r2SCAN meta-GGA run on Zn₂BeS₃(11-20) (P3m1), 5.5 Å thick finished: E_vac − E_CBM = 3.6 eV
HSE06@PBE run on wurtzite ZnS(10-10), 16.4 Å thick finished: E_vac − E_CBM = 3.3 eV; vs measured: ZnS (cubic, F-43m): electron affinity = 3.9 eV (298 K)
DFT (PBE) run on WSiO₄(110) (I4₁md), 8.7 Å thick finished: E_vac − E_CBM = 4.4 eV
HSE06@PBE run on Sn₂GeSSe₅ (Cm), ultrathin sheet, 1-layer (remark: doubtful) finished: E_vac − E_CBM = 5.3 eV
DFT-LDA run on GeSi₂N₄(010) (P2₁/m), 7.5 Å thick finished: E_vac − E_CBM = 5.2 eV
HSE06@PBE run on InGa5Se4S2 (Cm), sheet, 2 layers (remark: doubtful) finished: E_vac − E_CBM = 3.7 eV
DFT-LDA run on NaSb(001) (P2₁/c), 16.4 Å thick finished: E_vac − E_CBM = 3.0 eV
DFT (PBEsol) run on GeSc₂SeTe₃(010) (Imm2), 8.7 Å thick finished: E_vac − E_CBM = 4.2 eV
DFT-LDA run on α-SnO (P4/nmm), sheet, 4 layers finished: E_vac − E_CBM = 4.2 eV; vs measured: SnO (P4/nmm): electron affinity = 3.8 eV (printed film about 4 nm thick, UPS)
DFT (PBEsol) run on Ga₄TeSeS₂, ultrathin sheet (remark: doubtful) finished: E_vac − E_CBM = 4.2 eV
PBE+D3(BJ) run on GaIn₃Se₃S (Pm), ultrathin sheet, 1-layer finished: E_vac − E_CBM = 4.4 eV
DFT (PBEsol) run on GaAl₅Se₆, ultrathin sheet (remark: doubtful) finished: E_vac − E_CBM = 3.8 eV
DFT (PBE) run on SnHfS₄(110) (Imma), 5.1 Å thick finished: E_vac − E_CBM = 5.0 eV
r2SCAN+rVV10 run on Sn2H, sheet finished: E_vac − E_CBM = 4.1 eV
DFT (PBE) run on zinc-blende InP (F-43m), (110) surface, 10.5 Å film finished: E_vac − E_CBM = 4.1 eV; vs measured: electron affinity = 4.4 eV ((110) face, derived from the photoelectric threshold)
DFT-LDA run on AlAgTe₂(110) (I-42d), 6.6 Å thick finished: E_vac − E_CBM = 5.0 eV
RPBE+D3 run on wurtzite ZnO(10-10), 8.4 Å thick finished: E_vac − E_CBM = 4.5 eV; vs measured: electron affinity = 4.6 eV (single crystal, (10-10) face, sputtered and annealed, extrapolated to time zero after annealing, ARUPS)
HSEsol run on ordered AlP₀.₅As₀.₅(100) (Pmn2₁), 3.9 Å thick finished: E_vac − E_CBM = 3.6 eV
RPBE+D3 run on SnGeS₂Se₂, ultrathin sheet (remark: doubtful) finished: E_vac − E_CBM = 5.3 eV
rev-vdW-DF2 run on GeSiCSn (P3m1), (11-20) surface, 7.5 Å film finished: E_vac − E_CBM = 4.3 eV
DFT (PBEsol) run on 2H-AlCuO₂(11-20) (P6₃/mmc), 4.3 Å thick finished: E_vac − E_CBM = 3.3 eV
DFT-LDA run on 3R-WS2 (R3m), sheet, 1 layer finished: E_vac − E_CBM = 3.9 eV
PBE+D3 run on ilmenite SnCdO₃(0001), 15.0 Å thick finished: E_vac − E_CBM = 5.0 eV
PBEsol+D3(BJ) run on HgZn3S4 (Cm), (010) surface, 5.8 Å film finished: E_vac − E_CBM = 3.9 eV